Calculated properties

## ScS4 (#124)
r2SCAN results
V/N: 20.2 Å^3/atom

## NaLiV2S4 (P-3m1)
r2SCAN+D3(BJ) results
V/N: 15.0 Å^3/atom

## ordered Hf1.5Ti0.5CS (#164), -1.2% biaxial strain in the (0001) plane
PET-OMAD-S (machine-learned potential) results
V/N: 13.7 Å^3/atom

## MgIn2S4 (I422), at 4 GPa
LDA results
V/N: 20.2 Å^3/atom
experimental value: MgIn2S4 (Fd-3m) at ambient pressure: volume = 21.80 Å³/atom (diffraction)

## Y2FeCoGe4 (C2), C2 order
r2SCAN results
V/N: 17.7 Å^3/atom

## ordered Sr0.5Ca0.5Ti2O4 (#38)
PBEsol results
V/N: 10.8 Å^3/atom

## Ag3AuO6 (#1)
MACE-MPA-0 (machine-learned potential) results
V/N: 13.7 Å^3/atom

## CuGe4Se3Te2 (#107), at 1 GPa
PET-OMat-S (machine-learned potential) results
V/N: 23.3 Å^3/atom

## MnFeGe2 (#123), -1.5% biaxial strain in the (100) plane
MACE-MPA-0 (machine-learned potential) results
V/N: 12.0 Å^3/atom

## AgTeO3 (#11)
r2SCAN results
V/N: 13.8 Å^3/atom

## RbUO3Cl (#11), +2% uniaxial strain along [100]
r2SCAN+SOC results
V/N: 21.4 Å^3/atom
experimental value: unstrained RbUO3Cl (P21/m): volume = 20.88 Å³/atom (296 K, diffraction)

## CsRb4CuSb2 (#166)
r2SCAN results
V/N: 40.8 Å^3/atom